DFT results

Formula & Symmetry & System & Method & Remark & Result & measured \\
\hline
CuLaO$_{3}$ & R$\bar{3}$c & -0.5% biaxial strain in the (10-10) plane & DFT (PBEsol) & without LO-TO splitting & maximum zone-center phonon frequency (no LO-TO splitting) 597 cm⁻¹ & - \\
γ′-AlPt$_{3}$ & - & - & vdW-DF2 & - & ΔH$_{f}$ -0.6 eV per atom & AlPt3 (P4/mbm): formation enthalpy -280 kJ/mol (quoted from the de Boer 1988 and Pretorius 1991 compilations) \\
SnCu$_{2}$Cl$_{6}$ & R3 & +3% biaxial strain in the (0001) plane, other dimensions held & r2SCAN+D3(BJ) & - & energy difference ΔE with respect to the unstrained lattice 8.141 meV atom⁻¹; average in-plane stress (σ$_{xx}$ + σ$_{yy}$)/2 (tensile > 0) 1.766 GPa & - \\
AlGa$_{2}$As$_{3}$ & P3m1 & - & HSE12s & - & calculated direct band gap 1.787 eV & - \\